Compound	Space group	Case	Method	Result	observed
monoclinic CdGa<sub>4</sub>Se<sub>8</sub>Zn	C2, monoclinic	on the lattice of ZnCdAl4Se8	HSE06@PBE	calculated smallest valence-to-conduction band gap at the same k-point 2.300 eV	-
alpha-quartz O<sub>2</sub>Si	P3<sub>2</sub>21, trigonal	+2.4% biaxial strain in the (0001) plane	PET-OMat-S (machine-learned potential)	strain energy per atom 4.158 meV/atom; average of the two in-plane principal stresses (tension taken as positive) 2.005 GPa	-
damiaoite (In<sub>2</sub>Pt)	-	-	PBEsol	N(E) within ~0.2 eV of E<sub>F</sub> 0.376 states/eV per atom; mean Fermi velocity ⟨v<sub>F</sub>⟩ 11.50 10⁵ m/s; shear modulus (VRH average) 30.66 GPa; E<sub>VRH</sub> 84.14 GPa; elastic constant C<sub>11</sub> 147.0 GPa; elastic constant C<sub>12</sub> 91.18 GPa	-
rocksalt PbSe	-	-	PBE	atomic volume 30 Å3/atom	volume = 28.67 Å³/atom (298 K, diffraction)
trigonal ordered Ge<sub>0.5</sub>Si<sub>0.5</sub>O<sub>2</sub>	P321, trigonal	-0.8% biaxial strain in the (0001) plane	HSE06@PBE	calculated VBM–CBM gap 5.9 eV	-
orthorhombic FeGe<sub>2</sub>LaPd	F222, orthorhombic	-1.6% biaxial strain in the (001) plane	PBEsol	N(E) within ~0.4 eV of E<sub>F</sub> 0.770 states/eV per atom; largest single-site spin moment (m<sub>max</sub>) 2.070 μB; strain energy per atom 4.698 meV/atom; average of the two in-plane principal stresses (tension taken as positive) -2.411 GPa	-
tetragonal InLiO	P4/mmm, tetragonal	-	WC	N(E) within ~0.2 eV of E<sub>F</sub> 0.156 states/eV per atom; mean Fermi velocity ⟨v<sub>F</sub>⟩ 7.682 10⁵ m/s	-
trigonal Ga<sub>3</sub>InSSe<sub>3</sub>	P3m1, trigonal	-	HSE06@PBE	calculated VBM–CBM gap 1.4 eV	-